Calculated properties

[rev-vdW-DF2] Al5Ni2CoRu2(110) surface in P4mm, 8.3 Å thin film: density of states within about 0.2 eV of the Fermi energy = 0.557 states/eV per atom
[DFT-r2SCAN] In3HfSc2(110) surface in P4/mmm, 6.7 Å thin film: average nearest-neighbor distance ⟨d_NN⟩ = 3.103 Å, slab thickness d between the centres of the outermost atoms = 4.665 Å, min. internuclear distance = 3.062 Å
[PBEsol+D3(BJ)] Cd3Mg2STe4(100) surface in Imm2, 4.5 Å thin film (remark: doubtful: it includes the strain energy of another functional's geometry): surface formation energy = 0.50 J/m2
[MS1] BaMgPdZn in R3m, Ca substituting for Mg, 1 in 8 (remark: doubtful: it includes the strain energy of another functional's geometry): energy of substitution = 0.67 eV
[HISS] Cu8Y3Mg in Cm, palladium at the copper position (site 3 of 4), 1/24 substitution: density of states within about 0.4 eV of the Fermi energy = 0.451 states/eV per atom
[DFT-PBEsol] FeNaFr2Cl6 in Fm-3m, titanium at the iron position, 1/4 substitution: energy of substitution = -4.35 eV
[DFT-r2SCAN] RhOsSrBaO6 in R3: mean atomic volume = 12.8 Å3/atom
[MACE-MPA-0+D3(BJ) (machine-learned potential)] CoCaLiH6 in F-43m: lowest zone-center optical phonon frequency (negative if imaginary) = 194.5 cm⁻¹
[vdW-DF-cx] Rb2CdF2Cl2, (100) film, about 9 Å thick (on the ordered crystal's own axes), with Zn for the outermost Cd: electron affinity = 2.03 eV
[DFT-r2SCAN] FeSi in Pm-3m, (110) surface, 13.5 Å film: E_vac − E_F = 4.97 eV
[HSEsol] PdAsO4(110) surface in I4_1md, 9.2 Å thin film (remark: doubtful): calculated minimum direct band gap = 0.323 eV
[DFT-PBEsol] Ti2Al5 in P-1, neutral N interstitial, 28-atom cell: density of states within about 0.4 eV of the Fermi energy = 0.584 states/eV per atom
[DFT (LDA)] iron orthovanadate in I-4m2: largest atomic spin magnetic moment = 3.827 Bohr magnetons; vs experiment: FeVO4 (P-1): ordered moment 4.51 μB (for Fe, the largest of three sites, along the ellipse's major axis, at 2 K, by neutron diffraction)
[DFT-r2SCAN] CuGa2AsTe2 in I-4m2, (100) surface, 10.4 Å film: VBM depth below vacuum = 4.09 eV
[PET-MAD-S 1.6 (machine-learned potential)] WLi3O3F3 in R3: K_0 = 66 GPa
[DFT-r2SCAN] Al9LaCa2 in C2/m, neutral lanthanum interstitial, supercell size: 36 atoms, reference: pure elements: E_form = 2.58 eV
[TASK] GdRbTe4 in P4/nbm: net magnetization = 1.17 μ_B/atom
[DFT-PBEsol] cubic double perovskite InKCs2Cl6(110) surface, 15.4 Å thin film: electron affinity = 3.11 eV
[DFT-HSE06] Si2GeSn(010) surface in Fmm2, 14.5 Å thick hydrogen-passivated film: calculated band-gap energy = 0.96 eV
[DFT-HSE06] Tl3SeF(010) surface in P2_1/m, 8.5 Å thin film: electron affinity = 2.40 eV
[DFT-HSE06] GaRhFeRu(110) surface in F-43m, 4.2 Å thin film (remark: doubtful): E_vac − E_F = 4.57 eV
[WC] Sn2Ge5Se2Te5 in Cm, S substituting for Se (next to 6 Ge), 1 in 6 (remark: doubtful: it includes the strain energy of another functional's geometry): energy of substitution = 0.04 eV
[DFT-PBEsol] BaNiAuP in P4/nmm, (100) surface, 5.8 Å film: density of states within about 0.2 eV of the Fermi energy = 0.447 states/eV per atom
[DFT-r2SCAN] Ag2Pt3 in P1, neutral silver vacancy (site 3 of 4), supercell size: 30 atoms: average nearest-neighbor outward relaxation at the defect site = -0.050 Å, displacement d_max of the most displaced host atom = 0.095 Å
[r²SCAN+D3(BJ)-ATM] WSrBa2O6(010) surface in C2/m, 6.0 Å thin film: surface formation energy = 0.98 J/m2
[HISS] Al3RhLa3Ge2(10-10) surface in P-62m, 18.7 Å thin film (remark: doubtful: it includes the strain energy of another functional's geometry): surface formation energy = 1.05 J/m2
[DFT-PBEsol] In3Pt2La3 in P-62m, gadolinium at the lanthanum position, 1/9 substitution: unit cell dimension a = 7.758 Å, cell length c = 3.869 Å, avg. dopant–NN distance (10 neighbors) = 3.178 Å, relative change in volume per atom = -1.085 %
[DFT-PBEsol] Au2GdSi2 in P4/nmm: density of states within about 0.4 eV of the Fermi energy = 0.784 states/eV per atom, electron spin polarization in an energy window around E_F = -59.82 %, largest atomic spin magnetic moment = 6.967 Bohr magnetons
[DFT-PBEsol] SnGaMg5 in P4/mmm, zinc at the gallium position, 1/8 substitution: energy of substitution = 0.29 eV
[DFT-HSE06] Zn3HgS3Te(11-20) surface in P3m1, 8.0 Å thin film: calculated minimum direct band gap = 2.234 eV
[WC] Y2MgF8(001) surface in C2/m, 4.3 Å thin film: electron affinity = 1.80 eV
[TASK] RhAsP(001) surface in P2_1, 13.7 Å thin film: E_vac − E_F = 4.82 eV